Simulation summary

Mg₂TeZn in Fm3̄m by r2SCAN+rVV10 => atomic volume 22.5 Å^3/atom
Cu₃PS₄ in I4̄2m by DFT-r2SCAN => atomic volume 17.2 Å^3/atom; vs experiment: Cu3PS4 (Pmn21): volume = 17.52 Å³/atom (diffraction)